Task: estimate the r2SCAN result for ilmenite-type LiTaO3 (space group R-3).
Answer: cell volume per atom 11.2 Å^3/atom
Experimentally, LiTaO3 (R3c) has a volume of 10.56 Å³/atom (diffraction).

Q: What does HSE06 give for baddeleyite-type TiO2 (space group P21/c)?
A: The net magnetic moment μ is 0.00 Bohr magnetons per atom.

Q: What does r²SCAN+rVV10 give for Bi<sub>3</sub>Mg<sub>6</sub>InAl<sub>2</sub>Te<sub>6</sub> (space group P31m, No. 157)?
A: The net magnetic moment μ is 0.00 Bohr magnetons per atom.

Task: estimate the r2SCAN result for the (10-14) surface of Ba3Pd2S (space group P63/mmc).
Answer: E<sub>surf</sub> 0.48 J/m²

Task: estimate the r²SCAN+U result for Ac<sub>2</sub>Cu<sub>2</sub>O<sub>5</sub> (space group Ima2, No. 46).
Answer: shear modulus 57 GPa and E 152 GPa

Q: What does r²SCAN, without spin-orbit coupling, over all directions give for CdIn<sub>2</sub>TiO<sub>6</sub> (space group R3, No. 146)?
A: The electron effective mass m* is 0.37 mₑ.

Q: What does r2SCAN give for MgNb6O16 (space group Pm)?
A: The ΔE<sub>f</sub> is -2.88 eV per atom.

Task: estimate the HSE06 with spin-orbit coupling where it matters, over all directions result for CuAlSi<sub>2</sub>P<sub>4</sub> (space group I-4, No. 82).
Answer: electron effective mass m* 0.38 mₑ

Task: estimate the PBEsol+DMFT at 600 K with a fixed double counting, paramagnetic, with an assumed rate for phonons result for CoNiCu<sub>2</sub> (space group P-6m2, No. 187) (double counting: fixed, bands: pbesol, kelvin: 600) (remark: sensitive to the assumed scattering).
Answer: Seebeck coefficient S of the paramagnetic phase at T = 600 K from DMFT -31 μV/K

Q: What does rev-vdW-DF2 give for TlBiO2 (space group R3m)?
A: The cell volume per atom is 18.4 Å^3/atom.

Task: estimate the r2SCAN result for LaSiAs<sub>2</sub>P(100) surface (space group P2<sub>1</sub>, No. 4).
Answer: E<sub>surf</sub> 0.62 J/m²

Q: What does HSE06, on the structure from r²SCAN+U, of the electrons alone, at long wavelengths give for CuNb<sub>2</sub>O<sub>6</sub> (space group P2<sub>1</sub>/c, No. 14)?
A: The index of refraction (n) is 2.263 and the optical birefringence is 0.175.

Task: estimate the r²SCAN+U result for LiCu<sub>2</sub>VO<sub>4</sub> (space group I-42m, No. 121).
Answer: cell volume per atom 11.3 Å^3/atom

Task: estimate the HSE06 result for Ag<sub>2</sub>CuTaS<sub>4</sub> (space group P-42m, No. 111).
Answer: cell volume per atom 26.4 Å^3/atom

Q: What does HSE06 give for MgAl2SnAs4 (space group I-4)?
A: The theoretical band gap is 1.51 eV.

Task: estimate the r²SCAN with independent particles and HSE06's gap, at 355 nm result for ZnBe4(CN2)5 (space group I-4) (gap: HSE06, wavelength: 355, thickness: 500).
Answer: refractive index at 355 nm (for photon energies below the direct gap) 2.03 and optical birefringence at λ = 355 nm (provided ħω is below the direct bandgap) 0.910

Q: What does HSE06 give for CsCuPTeSe<sub>2</sub> (space group P2<sub>1</sub>/c, No. 14)?
A: The theoretical band gap is 2.34 eV.

Task: estimate the r²SCAN+rVV10, from the optical spectrum result for ZnB4N4 (space group P-3m1).
Answer: conduction-electron plasma energy 3.09 eV

Task: estimate the r2SCAN result for MgNbB<sub>4</sub> (space group Immm, No. 71).
Answer: shear modulus 211 GPa and E 482 GPa

Task: estimate the r2SCAN result for CoOs<sub>2</sub>P<sub>6</sub> (space group P-1, No. 2).
Answer: cell volume per atom 14.2 Å^3/atom

Q: What does r2SCAN give for Ti<sub>2</sub>TaS<sub>6</sub> (space group P-31m, No. 162)?
A: The net magnetic moment μ is 0.00 Bohr magnetons per atom.

Task: estimate the phonons alone in r²SCAN, at 300 K result for Sc<sub>3</sub>P<sub>2</sub>S (space group P-3m1, No. 164).
Answer: mean free path of conduction electrons at room temperature with the r2SCAN meta-GGA 14.2 nm

Task: estimate the r²SCAN+U result for MgCoMo<sub>4</sub>O<sub>8</sub> (space group F-43m, No. 216).
Answer: cell volume per atom 12.1 Å^3/atom

Task: estimate the r²SCAN+U result for MoO(OH) (space group Pmn2<sub>1</sub>, No. 31).
Answer: ΔE<sub>f</sub> -1.66 eV per atom

Q: What does phonons alone in PBEsol, with the spins held in order, at 300 K give for GdFeNi (space group Imma, No. 74)?
A: The resistivity due to electron-phonon scattering at room temperature is 43.55 μΩ cm and the electron MFP for e-ph scattering ℓ<sub>e</sub>-ph(300 K) is 9.2 nm.

Q: What does r2SCAN give for TaNbC<sub>2</sub>(10-11) surface (space group P6<sub>3</sub>/mmc, No. 194)?
A: The E<sub>surf</sub> is 2.67 J/m².

Task: estimate the r²SCAN+rVV10 result for Ge<sub>2</sub>As<sub>2</sub>Te<sub>5</sub> (space group Cm, No. 8).
Answer: crystallographic density D<sub>x</sub> 6.23 g cm⁻³, energy above the lowest-energy combination of other phases 22 meV/atom and cohesive energy E<sub>c</sub> 2.97 eV per atom
In the lab, Ge2As2Te5 (trigonal, P-3m1) shows a density of 6.3 g/cm³ (X-ray density).

Q: What does r2SCAN give for Zn2GaAsS2 (space group Cmc21)?
A: The shear modulus is 38 GPa and the E is 98 GPa.

Task: estimate the r2SCAN result for InGaP2 (space group P-4m2).
Answer: shear modulus 43 GPa and E 109 GPa

Task: estimate the r2SCAN result for MgMo6S8 (space group R-3).
Answer: shear modulus 18 GPa and E 51 GPa

Task: estimate the r²SCAN+rVV10 result for KNaLi<sub>2</sub>Mg<sub>2</sub>Si<sub>2</sub>S<sub>8</sub> (space group Pca2<sub>1</sub>, No. 29).
Answer: crystallographic density D<sub>x</sub> 2.12 g cm⁻³ and cohesive energy E<sub>c</sub> 4.03 eV per atom

Task: estimate the r²SCAN+rVV10 result for Cs<sub>2</sub>PbCl<sub>2</sub>F<sub>2</sub> (space group I4/mmm, No. 139).
Answer: B<sub>0</sub> 28 GPa